Computed values

crystal & symmetry & functional & bulk modulus [GPa] & measured \\
\hline
orthorhombic Ti$_{3}$WB$_{6}$ & Amm2, #38 & r2SCAN meta-GGA & 277 & - \\
monoclinic Na$_{4}$ReN$_{3}$ & Cc, #9 & r2SCAN meta-GGA & 45 & - \\
GdB9 & P-3m1 & r2SCAN meta-GGA & 156 & - \\
tetragonal YZnSn$_{2}$ & P4/nmm, #129 & r2SCAN meta-GGA & 67 & - \\
RbScO2 & R-3m & DFT (PBE) & 95 & - \\
trigonal Ti$_{3}$FeCo$_{2}$ & P$\bar{3}$m1, #164 & r2SCAN meta-GGA & 153 & - \\
hexagonal LaYAu$_{2}$Si$_{2}$ & P$\bar{6}$m2, #187 & r2SCAN meta-GGA & 99 & - \\
orthorhombic NiBe$_{2}$B & Pnma, #62 & DFT (PBE) & 183 & - \\
PrThAsTe & P4/mmm & r²SCAN+rVV10 & 84 & - \\
γ-CsPbI3 & Pnma & r²SCAN+rVV10 & 15 & bulk modulus = 14 GPa (powder, synchrotron XRD in a diamond anvil cell) \\
hexagonal HfFe$_{3}$B$_{2}$ & P6/mmm, #191 & DFT (PBE) & 239 & - \\
orthorhombic ZrGeTe & Pnma, #62 & r2SCAN meta-GGA & 95 & - \\